ωB97M-V/C-PCM//B3LYP-D4 run on aqueous oxidation of the Si-H bond of Si(OSiH3)(SiH3)(OH)-H (a cluster model of silicon with oxygen) by H2O2, microsolvated by 3 additional H2O, c(etchant) = 1 mol/L, oxidation in multiple steps (remark: this method missed its lab check; the change with temperature is unreliable) finished: log10 of the pseudo-first-order Eyring rate constant per bond in s⁻¹ at 80 °C and 1 mol/L etchant = -7.0
LAK ΔSCF on r²SCAN geometries run on amorphous In-Ga-Zn oxide (In:Ga:Zn = 2:2:1), In atom (neighbours O at 2.07, 2.08, 2.19, 2.29, 2.31 and 2.34 Å; nearest metal Ga at 3.20 Å), defect-free, quenched sample 1 (remark: not checked against measurements; a learned potential made the glass) finished: E_B(In 3d) − ⟨E_B(In 3d, defect-free film)⟩ = 0.14 eV
DD-PBE0 on HSE06 geometries run on monoclinic HfO₂ in P2₁/c, no. 14, Hᵢ–La_Hf, charge -1, spin 1/2, about C1 symmetry, nucleus: Hf with 7 O at 2.05 to 2.26 Å, 3.46 Å from the atom with the most spin (remark: this charge is never the stable one) finished: Voronoi spin population of the atom = 0.016 electrons
DFT (r2SCAN) run on fluorite-type CoSi2 in Fm-3m finished: a-axis lattice constant = 5.3155 Å; vs measured: a = 5.365 Å
r²SCAN+rVV10 run on clean β-Si₃N₄(0001) surface, Hf atom (bonded to 9 N of the surface) of the adsorbed product of the step HfCl3* → HfCl2* + Cl* (earlier: HfCl4 dissociates at its bond to Cl), surface coverage 0.67 nm⁻² (remark: the surface is metastable, as it has a lower form; the product may have lower forms) finished: minimum adsorbate–substrate bond length d(Hf–N) = 2.18 Å, maximum Hf–N bond distance to the substrate = 2.81 Å, height h above the top non-H atom of the adsorbate-free slab = -1.5 Å
scalar-relativistic Hartree-Fock run on an isolated pair of neutral Cd and Pt atoms, lowest electronic state found, head-on collision, by centre-of-mass energy (remark: not checked against measurements; lacks spin-orbit coupling, which matters here) finished: r_min(E = 1 eV) = 2.218 Å, r_min(E = 3 eV) = 2.053 Å, r_min(E = 10 eV) = 1.801 Å, r_min(E = 30 eV) = 1.549 Å, r_min(E = 100 eV) = 1.257 Å
RPBE//rev-vdW-DF2 run on RhCl(PF₃)₂ adsorbed on the Rh(111) surface precovered with 2.5 × 10^14 Cl atoms/cm², 1.57 nm² surface supercell (remark: the same calculation in rev-vdW-DF2 missed its lab check on clean surfaces; it may split as it lands) finished: E_ad (negative = bound) = -1.48 eV, shift in adsorption energy vs. the clean surface (positive if weaker) = 0.00 eV
PW6B95-D3(BJ)//ωB97X-D3(BJ) run on gas-phase reaction RuO4 + Si(OH)(OSiH3)3 → RuO3(OSi(OSiH3)3)(OH), second reactant: a molecular model of a lone silanol; surface modeled: silica (remark: not checked against measurements; a species has a lower, rearranged form) finished: enthalpy of reaction at 298 K = 87.4 kJ mol⁻¹
rev-vdW-DF2 run on HCO on Al-terminated Al₃Ta(110) finished: nearest surface Al distance from adsorbate C = 2.08 Å, nearest surface Ta distance from adsorbate C = 2.14 Å, nearest surface Al distance from adsorbate O = 1.87 Å, internal C-H bond length of the adsorbate = 1.10 Å, internal C-O bond length of the adsorbate = 1.50 Å
ωB97M-V//ωB97X-D3(BJ) run on electron-impact ion-pair formation from gas-phase MoFCl₂ giving MoCl₂⁺ and F⁻ (remark: not checked against measurements) finished: thermodynamic energy threshold E_thr at 0 K = 10.57 eV
DFT (r2SCAN) run on amorphous In-Ga-Zn oxide (In:Ga:Zn = 5:1:6), In atom (bonded to 6 O at 2.08 to 2.29 Å), defect-free, quenched sample 3 (remark: such values missed their lab check, which had only other elements; a learned potential made the glass; the sign means little, as η is near 1) finished: C_Q (e²qQ/h) of ¹¹⁵In = 180 MHz, EFG asymmetry parameter η = 0.97
optB88-vdW//rev-vdW-DF2 run on CH₃NCH₂(ads) → CH₃NCH(ads) + H(ads) on the Mo(321) surface (remark: the same calculation in rev-vdW-DF2 missed its lab check) finished: E_a from the adsorbed reactant = 0.49 eV, saddle-point energy with respect to the gaseous reactant = -2.09 eV
LC-ωPBE-D3(BJ)/SMD//B3LYP-D4 run on cleavage of the Zn–O bond of the Zn(OH)(H₂O)₂–OZn(OH)(H₂O)₂ cluster by NH₃ in aqueous solution (model of In, Ga, Zn or Sn oxide, e.g. IGZO or ITO), microsolvated by 3 extra waters, 1 mol/L etchant, metal binds the entering ligand first (remark: this method missed its lab check; the metal has fewer neighbors than in many solids, so may react far more easily than its film; the metal may hold too few waters; ωB97M-V's barriers on metals are below measured ones; forms with a further bridge, which can be much lower, were left out) finished: overall free-energy barrier ΔG‡ (25 °C, largest climb from the reactants or any earlier minimum) = 37.9 kJ mol⁻¹, log10 of the pseudo-first-order Eyring rate constant per bond in s⁻¹ at 25 °C and 1 mol/L etchant = 6.2
B2GP-PLYP-D3(BJ)//ωB97X-D3(BJ) run on the gas-phase ion-pair formation e⁻ + GeCl4(NH3) → GeCl4⁻ + NH3⁺ + e⁻ (remark: not checked against measurements) finished: thermodynamic energy threshold E_thr at 0 K = 8.32 eV
r²SCAN-D4//ωB97X-D3(BJ) run on gas-phase dissociation Si(NMe2)(OEt) → Si(NMe2) + OEt (remark: not checked against measurements; a structure keeps a stray imaginary mode) finished: bond dissociation energy (BDE) at 0 K = 4.28 eV
LAK + Boltzmann transport with a constant mean free path run on In₉Ni₁₃ in C2/m, no. 12, relaxed using the r2SCAN functional, b the shortest axis and a the longest (remark: not checked against measurements) finished: orbital contribution to the transverse MR ratio (3-axis avg., B·λ = 100 T·nm) = 3.7 %, orbital contribution to the transverse MR ratio (3-axis avg., B·λ = 1000 T·nm) = 74 %, longitudinal orbital magnetoresistance Δρ/ρ at Bℓ = 100 T nm, averaged over three axes = 2.0 %, longitudinal orbital magnetoresistance Δρ/ρ at Bℓ = 1000 T nm, averaged over three axes = 30 %
ωB97M-V without VV10//ωB97X-D3(BJ) run on gaseous InCl2(NH2), name: amidodichloroindium finished: dipole moment μ = 2.75 D
ωB97X-D3(BJ) run on gaseous IrMeF2⁻, doublet, anion of: difluoro(methyl)iridium finished: distance between the iridium and carbon atoms = 1.999 Å, r(Ir-F) (center to ligand) = 1.959 Å, smallest C–Ir–F bond angle = 92 °, largest ∠C–Ir–F = 93 °, bond angle ∠(F–Ir–F) = 175 °
harmonic transition-state theory on optB88-vdW//rev-vdW-DF2 run on Ir(CH₂CHCH₂)₃* + H* → Ir(CH₂CHCH₂)₂* + CH₃CHCH₂* step on the (211) surface of Ir (remark: the same calculation in rev-vdW-DF2 missed its lab check on barriers; a much lower path may exist; only an estimate, as no saddle converged) finished: log10 of the forward rate constant in site⁻¹ s⁻¹ at 200 °C and unit coverages = -4.7, log10 of the forward rate constant in site⁻¹ s⁻¹ at 300 °C and unit coverages = -1.4, log10 of the forward rate constant in site⁻¹ s⁻¹ at 400 °C and unit coverages = 0.9, log10 k_b (s⁻¹ per site, unit coverages) at 300 °C = -8.7
rev-vdW-DF2//r²SCAN+rVV10 run on bare Cu(111) slab, reaction RuO4 → RuO3* + O* at a full inhibitor layer of butylphosphonic acid (bound by BuPO3H2 → PC4H10O3* + ½ H2; 5.4 per nm²), less one molecule per cell,, 1.48 nm² surface unit cell (remark: not checked against measurements; the inhibitors move aside, over an unknown barrier; the reference layer relaxed to a lower form) finished: energy of the adsorbed products relative to the separated reactants = -0.50 eV
PBE0-D3(BJ)//ωB97X-D3(BJ) run on process e⁻ + PtBr₂(CO) → PtBr₂⁻ + CO (DEA, gas phase) (remark: not checked against measurements) finished: thermodynamic energy threshold E_thr at 0 K = -1.64 eV
RPBE//rev-vdW-DF2 run on elementary step SiF₂* + * → SiF* + F* on NiSi₂(111) with Si termination finished: E_a from the adsorbed reactant = 0.71 eV, saddle-point energy with respect to the gaseous reactant = -0.38 eV
hybrid DFT (HSE06) run on H interstitial in amorphous In-Zn-O (In:Zn = 5:1), 6-site average, hydroxyl O surrounded by 2 In and 1 Zn (remark: a learned potential made the glass; not checked against measurements) finished: minimum activation energy for a single proton jump to another O, charge state +1 = 0.64 eV
r²SCAN+rVV10 run on α-cristobalite SiO₂(101) with a single-silanol density of 4.9 nm⁻², band of the Si-O stretch of O bonded to Hf and Si (mixed with the Hf-O stretch of O bonded to Hf and Si; one mode per cell) at the reacting site before the step O-HfCl3* + NH3 → O-HfCl2(NH2)* + HCl (earlier: HfCl4 binds at O-H and loses Cl as HCl), 1.6 nm² supercell finished: average interatomic distance in the bonds that stretch = 1.620 Å, bond-projected interatomic force constant in Cartesian coordinates = 23.5 eV/Å², weight of the assigned motion in the band = 54 %